According to r2SCAN meta-GGA, vacancy-ordered double perovskite Rb2SeBr6 (space group Fm-3m) has an electron effective mass of 0.39 m_e.
At the r2SCAN+rVV10 level, PbInN (lead indium nitride) (space group P4/nmm) shows a density of states within about 0.2 eV of the Fermi level of 0.309 states/eV per atom.
According to GGA-PBEsol, ScPtAu2 (space group P4/mmm) has a lowest optical phonon at the zone centre (negative if imaginary) of 82.77 cm⁻¹.
At the r2SCAN meta-GGA level, GdTlS2 (gadolinium thallium sulfide) (space group R-3m) shows a shear modulus (Hill average) of 27.45 GPa, a Young's modulus (Hill average) of 69.07 GPa, an elastic constant C11 of 88.73 GPa, an elastic constant C12 of 24.76 GPa, an elastic constant C13 of 29.94 GPa and an elastic constant C33 of 81.81 GPa.
At the optB88-vdW level, CdLaPS (space group R-3m) shows a hole mass (harmonic mean over directions) of 0.795 m_e.
At the GGA-PBEsol level, the Ti-Ir-Au compound Ti4IrAu (space group P4/mmm) shows a volume of 16 Å³/atom.
At the r2SCAN meta-GGA level, In2ScN3 (space group P3m1) shows a density of 5.754 g/cm³, a mean distance to the nearest neighbour of 2.134 Å, a lattice constant a of 3.550 Å, a lattice constant c of 16.74 Å and a mean distance from the Sc site to its 4 nearest neighbours of 2.116 Å.
At the r2SCAN meta-GGA level, InGaS3 (space group P61) (-1% biaxial strain in the (0001) plane) shows an electron effective mass of 0.25 m_e.
According to r2SCAN meta-GGA, W3VO8 (tungsten vanadium oxide) (space group Pm) (in the Ti3VO8 lattice) has a calculated band gap of 0.0 eV.
According to HSE06 hybrid DFT, the Pt-Cu compound Pt5Cu3 (space group Cmmm) has a formation energy of -0.2 eV/atom.
According to HSE06+BSE, C6H6N4O2 (space group P-1) has a binding energy of the lowest direct exciton of 2.396 eV and an energy of the lowest bright exciton of 3.028 eV.
At the GGA-PBEsol level, the Pu-Ni compound PuNi5 (space group P6/mmm) (under biaxial strain of +0.5% in the (0001) plane) shows a volume of 13 Å³/atom. When unstrained PuNi5 (P6/mmm) is measured, the volume is 13.62 Å³/atom (diffraction).
At the HSE06 hybrid DFT level, CsCdCoH6 (cesium cadmium cobalt hydride) (space group P312) shows a formation energy of -0.1 eV/atom.
At the r2SCAN+rVV10 level, CO2 (space group Cmce) shows a formation energy of -1.4 eV/atom.
According to DFT-LDA, CsV2S2O (space group P4/mmm) has a magnetic moment of 0.0 μB/atom.
At the DFT-LDA level, TiSn2SSe5 (space group P3m1) shows an elastic constant C44 of 9.52 GPa and a Poisson's ratio (Hill average) of 0.263.